{"formula": "MgO3Si", "sg": "C2/m", "xc": "rigid-ion Morse (force field)", "mean atomic volume [A^3/atom]": 10.2, "measured": "MgO3Si (Pbca): volume = 10.39 Å³/atom (diffraction)"}
{"formula": "RhCuAl2", "sg": "Pmm2", "case": "neutral Rh vacancy (site 3 of 3), 24-atom cell", "xc": "PBEsol", "N(E) within ~0.4 eV of E_F [states/eV per atom]": 0.298}
{"formula": "Ag", "sg": "Fm-3m", "case": "Pt_Ag, 1 in 27", "xc": "PBEsol", "cell parameter a [Å]": 4.045, "average nearest-neighbor distance at the 12-coordinate dopant site [Å]": 2.848, "change in cell volume per atom [%]": -0.603}
{"formula": "Cu3Rh", "sg": "Pm-3m", "xc": "PBEsol", "B_0 [GPa]": 193}
{"formula": "GeSi2N4", "sg": "I-42d", "xc": "LDA", "formation enthalpy [eV per atom]": -1.09}
{"formula": "GeNi2Si", "sg": "Pmn21", "xc": "PBE", "formation enthalpy [eV per atom]": -0.40}
{"formula": "θ-Al2Cu", "sg": "I4/mcm", "case": "(101) surface, 5.6 Å film", "xc": "PBEsol", "E_surf [J m⁻²]": 1.30}
{"formula": "β-AlCuO2", "case": "(100) facet, 7.8 Å film", "xc": "PBEsol", "E_vac − E_VBM [eV]": 5.28}